DFT results

Calculations on PdGa2Se4 [I4/m] (start: r²SCAN) with G0W0 from r2SCAN yield a least direct gap by G0W0 from r2SCAN of 2.47 eV and an excess of the least direct gap over the band gap by G0W0 from r2SCAN of 0.06 eV.
As measured, V2O5 (Pmmn) has a smallest direct gap of 2.3 eV (powder, diffuse reflectance). With G0W0 from r2SCAN, we obtain for β-V2O5 [P2_1/m] a least direct gap by G0W0 from r2SCAN of 3.13 eV and an excess of the least direct gap over the band gap by G0W0 from r2SCAN of 0.28 eV.
Experiment gives Zr0.5Ti0.5O2 (alloy, Pbcn) a band gap of 3.65 eV (diffuse reflectance at room temperature). Calculations on ordered Zr0.5Ti0.5O2 [P2/c] with G0W0 from r2SCAN yield a least direct gap by G0W0 from r2SCAN of 5.31 eV and an excess of the least direct gap over the band gap by G0W0 from r2SCAN of 0.34 eV.
Calculations on HfPtSi [F-43m] with G0W0 from r2SCAN yield a least direct gap by G0W0 from r2SCAN of 2.66 eV and an excess of the least direct gap over the band gap by G0W0 from r2SCAN of 1.08 eV.
With G0W0 from r2SCAN, we obtain for LiMgH3 [R3c] a least direct gap by G0W0 from r2SCAN of 6.95 eV and an excess of the least direct gap over the band gap by G0W0 from r2SCAN of 0.31 eV.
With G0W0 from r2SCAN, we obtain for TlLaSe2 [R-3m] (start: r²SCAN) a least direct gap by G0W0 from r2SCAN of 2.95 eV and an excess of the least direct gap over the band gap by G0W0 from r2SCAN of 0.54 eV.
With G0W0 from r2SCAN, we obtain for CsBrF [I4/mmm] a least direct gap by G0W0 from r2SCAN of 5.77 eV and an excess of the least direct gap over the band gap by G0W0 from r2SCAN of 0.07 eV.
Calculations on Zr2HS3Br3 [Cm] with G0W0 from r2SCAN yield a least direct gap by G0W0 from r2SCAN of 3.76 eV and an excess of the least direct gap over the band gap by G0W0 from r2SCAN of 0.07 eV.
Calculations on CsCuO2 [Immm] (start: r²SCAN) with G0W0 from r2SCAN yield a least direct gap by G0W0 from r2SCAN of 3.52 eV and an excess of the least direct gap over the band gap by G0W0 from r2SCAN of 0.37 eV.
Calculations on LiB6C [Amm2] with G0W0 from r2SCAN yield a least direct gap by G0W0 from r2SCAN of 2.75 eV and an excess of the least direct gap over the band gap by G0W0 from r2SCAN of 0.40 eV.
Calculations on Sn2OF2 [C2/m] (start: r²SCAN) with G0W0 from r2SCAN yield a least direct gap by G0W0 from r2SCAN of 4.50 eV and an excess of the least direct gap over the band gap by G0W0 from r2SCAN of 0.12 eV.
Calculations on ordered Mg0.5Cd0.5O [Pna2_1] (start: r²SCAN) with G0W0 from r2SCAN yield a least direct gap by G0W0 from r2SCAN of 3.37 eV and an excess of the least direct gap over the band gap by G0W0 from r2SCAN of 0.00 eV.
With G0W0 from r2SCAN, we obtain for TiSiSe4 [C2/m] (start: r²SCAN) a least direct gap by G0W0 from r2SCAN of 1.38 eV and an excess of the least direct gap over the band gap by G0W0 from r2SCAN of 0.03 eV.
Calculations on K2CdSn [Cmcm] (start: r²SCAN) with G0W0 from r2SCAN yield a least direct gap by G0W0 from r2SCAN of 0.71 eV and an excess of the least direct gap over the band gap by G0W0 from r2SCAN of 0.30 eV.
Calculations on CsV3O6(SeO3)2 [P6_3] with G0W0 from r2SCAN yield a least direct gap by G0W0 from r2SCAN of 4.44 eV and an excess of the least direct gap over the band gap by G0W0 from r2SCAN of 0.03 eV.
Calculations on AlBr2O4(ClO2) [P1] with G0W0 from r2SCAN yield a least direct gap by G0W0 from r2SCAN of 5.66 eV and an excess of the least direct gap over the band gap by G0W0 from r2SCAN of 0.03 eV.